Task: estimate the PBE+D3(BJ) result for the (001) face of rock-salt LiCl (12.7-Å-thick slab).
Answer: E_surf 0.40 J m⁻²

Task: estimate the HSE06@PBE result for the (010) face of Bi1 Na1 S2 (space group Fdd2, no. 43) (5.8-Å-thick slab).
Answer: calculated minimum direct energy gap 1.538 eV
As measured, Bi1 Na1 S2 (alloy, Fm-3m) has a band gap of 1.4 eV (nanostructure, optical absorption).

Task: estimate the PBE+D3(BJ) result for Cd1 I4 Pb1 (space group P2/m, no. 10).
Answer: enthalpy of formation -0.90 eV atom⁻¹

Task: estimate the PET-OMat-S (machine-learned potential) result for Fe8 Hf2 Mo1 W1 (space group P3m1, no. 156).
Answer: bulk modulus B_0 139 GPa

Task: estimate the EAM (force field) result for the (010) face of ordered W₀.₂₅Mo₀.₇₅ (space group Cmmm, no. 65) (4.4-Å-thick slab).
Answer: E_surf 2.26 J m⁻²

Q: What does HSE06@PBE give for the (11-20) surface of NaInF4 (space group R-3m) (7.8 Å film)?
A: The ionization potential (IP) is 9.88 eV.

Task: estimate the PBE0@PBE result for the I_{Cl} defect (site 2 of 3) in Ag1 Cl5 Na4 (space group Immm, no. 71) (1/15 substitution).
Answer: calculated width of the largest electronic gap close to E_F 4.789 eV and calculated energy separation between the highest filled and lowest empty states 4.789 eV

Q: What does PBEsol0 give for Ga3AlIn2N6 (space group P31m)?
A: The calculated VBM–CBM gap is 3.07 eV.

Task: estimate the PBEsol result for Al3 In3 N8 Y2 (space group R3̄m, no. 166).
Answer: crystal density 6.506 g cm⁻³, mean NN distance 2.214 angstrom, a-axis lattice constant 3.195 angstrom, lattice constant c 61.95 angstrom, average distance between In and its 6 nearest neighbours 2.316 angstrom and average distance between Al and its 6 nearest neighbours 2.145 angstrom

Q: What does WC give for the neutral As_{Sb} defect in Al3 As2 Sb1 (space group I4̄m2, no. 119) (30-atom supercell)?
A: The calculated width of the largest electronic gap close to E_F is 1.132 eV and the calculated energy separation between the highest filled and lowest empty states is 1.132 eV.

Q: What does PBEsol give for the (11-20) surface of MgSnSb2 (space group R3m) (6.9 Å film)?
A: The E_surf is 0.45 J m⁻².

Q: What does r²SCAN+D3(BJ) give for the (001) face of CrB-type CaSi (3.9-Å-thick slab)?
A: The E_vac − E_F is 2.83 eV.